First-principles data

## Zr3Ir4 (space group R-3)
r2SCAN meta-GGA results
cell volume per atom: 17.4 Å³ per atom

## bismuth selenide (space group P-3c1)
rev-vdW-DF2 results
cell volume per atom: 30.5 Å³ per atom
lab value: Bi2Se3 (R-3m): volume = 28.38 Å³/atom (diffraction)

## KAlTa$_{4}$Te$_{4}$ (space group C222)
r2SCAN+rVV10 results
cell volume per atom: 36.3 Å³ per atom

## CuZr$_{4}$Sn$_{3}$Te$_{4}$ (space group P-42m)
DFT (PBEsol) results
cell volume per atom: 22.6 Å³ per atom

## Ba$_{4}$Cd$_{4}$Ge$_{19}$ (space group I-43m)
r2SCAN meta-GGA results
cell volume per atom: 24.6 Å³ per atom

## CaO2 (space group I4/mmm)
r2SCAN meta-GGA results
cell volume per atom: 12.0 Å³ per atom

## K2La5In2Te6 (space group P63mc)
r2SCAN+rVV10 results
cell volume per atom: 35.3 Å³ per atom

## MgBe$_{2}$Zn$_{2}$Po$_{5}$ (space group C2)
r2SCANh results
cell volume per atom: 29.7 Å³ per atom

## HfZrI8 (space group P2)
r2SCAN meta-GGA results
cell volume per atom: 44.2 Å³ per atom

## Pb(CO$_{3}$)$_{2}$ (space group Pa-3)
r2SCAN meta-GGA results
cell volume per atom: 12.6 Å³ per atom

## Nb3WC4 (space group Pm-3m)
r2SCAN+rVV10 results
cell volume per atom: 10.9 Å³ per atom

## NaRhO$_{3}$ (space group R-3)
r2SCAN meta-GGA results
cell volume per atom: 12.2 Å³ per atom

## LaGaC$_{6}$ (space group C2/m), no spin
r2SCAN+D4 results
cell volume per atom: 12.5 Å³ per atom

## TaRh (space group P4/mmm)
r2SCAN meta-GGA results
cell volume per atom: 15.6 Å³ per atom

## MgPdWO$_{6}$ (space group P312)
r2SCAN meta-GGA results
cell volume per atom: 11.1 Å³ per atom

## (NH$_{4}$)$_{2}$ThW$_{6}$(HS$_{3}$)$_{2}$(S$_{2}$)$_{4}$S$_{2}$Cl$_{12}$ (space group P-1)
HSE06+D3 results
cell volume per atom: 19.3 Å³ per atom

## copper(I) hexafluoroantimonate (space group R-3)
r2SCAN meta-GGA results
cell volume per atom: 14.8 Å³ per atom

## LaAc$_{3}$O$_{6}$ (space group P-3m1)
HSE06 hybrid DFT results
cell volume per atom: 17.8 Å³ per atom

## Cs$_{2}$Zr$_{11}$Al$_{3}$Bi$_{2}$ (space group I4/mmm)
r2SCAN meta-GGA results
cell volume per atom: 29.6 Å³ per atom

## K$_{2}$Pb$_{2}$Si$_{2}$O$_{7}$ (space group P-3m1)
r2SCAN meta-GGA results
cell volume per atom: 16.3 Å³ per atom

## SrTi15C12O6 (space group P-31m)
r2SCAN meta-GGA results
cell volume per atom: 11.2 Å³ per atom

## RbY3Hf2O9 (space group P21/m)
DFT (PBEsol) results
cell volume per atom: 13.9 Å³ per atom

## KZr$_{2}$S$_{3}$ (space group P-3m1)
r2SCAN meta-GGA results
cell volume per atom: 21.1 Å³ per atom

## Hf$_{2}$BAsO$_{8}$ (space group C2)
r2SCAN meta-GGA results
cell volume per atom: 9.3 Å³ per atom

## Ti3CO (space group C2/c)
r2SCAN meta-GGA results
cell volume per atom: 11.7 Å³ per atom

## AuAlS2 (space group Pna21)
HSE06 hybrid DFT results
cell volume per atom: 22.9 Å³ per atom

## Pd2W2Mo3N3 (space group P3m1)
r2SCAN meta-GGA results
cell volume per atom: 12.2 Å³ per atom

## WMo$_{3}$N$_{4}$ (space group P6$_{3}$mc)
DFT (PBEsol) results
cell volume per atom: 9.8 Å³ per atom

## CdSiP2 (space group Pna21)
r2SCAN meta-GGA results
cell volume per atom: 21.3 Å³ per atom

## YZrNi2 (space group Pmn21)
r2SCAN meta-GGA results
cell volume per atom: 18.2 Å³ per atom

## TaNb$_{2}$Bi (space group I4/mmm)
r2SCAN meta-GGA results
cell volume per atom: 22.2 Å³ per atom

## K$_{5}$Tl(CN$_{2}$)$_{3}$ (space group P1)
r2SCAN meta-GGA results
cell volume per atom: 18.3 Å³ per atom